Simulation summary

[our DFT code (PBEsol)] SiO2: α-quartz with 1 N, 2 Na and 2 H added, and 1 O removed, in charge state +1, structure f29315: energy relative to the initial configuration = -0.28 eV
[drift-diffusion with the PBEsol/HSE06 barrier] MoC gate on 2.2 nm HfO2 with a 0.5 nm SiO2 interfacial layer and an oxygen plane incorporating 1 C and 2 N: threshold voltage Vth = 0.309 V
[our DFT code (LDA)] HfN/AlN (11 ML)/GaN at +0% strain with In in plane 5 of the channel (remark: planes in order from the GaN): sheet carrier density = 47.3 10¹²/cm², barrier height (mean) = 1.16 eV, buckling height of the least buckled nitride plane = 0.53 Å, depth of the confined electron gas = 8.85 Å, subband splitting energy = 0.748 eV
[PBEsol] Rh4Ir2AsP2 (space group I4mm): ρ = 11.99 g/cm^3, N(EF) = 0.31 per eV per atom
[our DFT code (PBEsol)] SiC: 4H-SiC with 3 Si added and 2 C removed, structure 1ccc6e: energy relative to the initial configuration = -2.44 eV
[the study of a defect (r2SCAN, against HSE06's band edges)] Li3Mg2SbTe2 (space group I-4m2), H interstitial: ΔHf of the defect at EF = E_VBM + Eg/2 in its most favorable growth limit = 1.90 eV, formation energy of interstitial H⁺ with the Fermi level at the valence band maximum = 0.91 eV
[r2SCAN+rVV10] (103) La2O2Te surface (space group I4/mmm): ionization potential = 3.7 eV
[r2SCAN+D4] zavaritskite (BiOF) (space group P4/nmm): E_form = -2.0 eV per atom
[optB86b-vdW] PbSbF9 (space group R-3): magnetization M = 0.0 Bohr magnetons per atom
[HSE06] CuScS2 (space group P2/m): calculated minimum vertical gap between the valence and conduction bands = 2.17 eV; vs lab value: CuScS2 (P3m1): smallest direct gap 2.3 eV (optical absorption)
[our DFT code (PBEsol)] Si: the Si(001) surface with 1 Cl and 2 Ge added, structure 68d152: energy relative to the initial configuration = -1.07 eV
[r2SCAN+rVV10] defect chalcopyrite ZnGa2Se4: mean atomic volume = 24 Å³ per atom
[r2SCAN] Mg2AlTaO6 (space group R3): high-frequency dielectric constant = 3.55, frequency of the lowest-lying optic mode at the zone centre = 191 cm-1, max. Gamma-point phonon frequency (incl. LO/TO splitting) = 807 cm-1
[r2SCAN] zinc-blende CaS: magnetization M = 0.0 Bohr magnetons per atom
[VASP (PBEsol with hybrid band edges)] CuAlO2 doped to 10^18.5 cm⁻³ with beryllium and prepared at a growth temperature of 880 °C, a copper share of 1 and an anion share of 1: log₁₀(compensating charge density/cm⁻³) = 17.31, supersaturation in energy terms = 0.409 eV
[r2SCAN] BaPd (space group Pm-3m): mean atomic volume = 29 Å³ per atom